dwornikite (NiSO4·H2O) was studied in r2SCAN+U, where its bulk modulus equals 68 GPa. Measurements on NiSO4·H2O (C2/c) find a bulk modulus of 63.4 GPa (single crystal, single-crystal XRD in a diamond-anvil cell to 2.3 GPa).
La2Zr2O7 (lanthanum zirconate) (Fd-3m) was studied in SCAN, where its bulk modulus equals 170 GPa. In experiments on it, the bulk modulus is 168 GPa (powder, synchrotron XRD in a diamond anvil cell).
rock-salt EuSe (Fm-3m) was studied in r2SCAN, where its bulk modulus equals 46 GPa. In the lab, EuSe (Fm-3m) shows a bulk modulus of 52 GPa (cubic).
Ba2YCu4O8 (Cmmm) was studied in r2SCAN+D3, where its bulk modulus equals 124 GPa. Measurements on Ba2YCu4O8 (Cmmm) find a bulk modulus of 112 GPa (124, 301 K, high-pressure x-ray diffraction).
NiO (Fm-3m) was studied in vdW-DF3-opt2, where its bulk modulus equals 208 GPa. Measurements on it find a bulk modulus of 191 GPa.
Within LAK, B4C (Cm) is found to have a bulk modulus of 243 GPa. In the lab, B4C (R-3m) shows a bulk modulus of 235 GPa (ambient, ultrasonic).
Within RPA, Ru4LaP12 (Im-3) (on the r2SCAN structure) is found to have a bulk modulus of 177 GPa. In the lab, it shows a bulk modulus of 172 GPa (filled skutterudite).
Within optB86b-vdW, rock-salt silver chloride (Fm-3m) is found to have a bulk modulus of 51 GPa. In experiments on it, the bulk modulus is 44.19 GPa (rock salt, single crystal, 293 K, adiabatic, ultrasonic pulse).
Within MS2, CoCO3 (R-3c) is found to have a bulk modulus of 131 GPa. When it is measured, the bulk modulus is 125 GPa.
Ca2CuO3 (dicalcium cuprate) (Immm) was studied in SCAN, Reuss's bound, as under hydrostatic pressure, where its bulk modulus equals 122 GPa.
wurtzite cadmium selenide (P63mc) was studied in vdW-DF2, where its bulk modulus equals 38 GPa. Experiment gives it a bulk modulus of 53 GPa.
tetragonal terbium phosphate was studied in B3LYP, where its bulk modulus equals 140 GPa.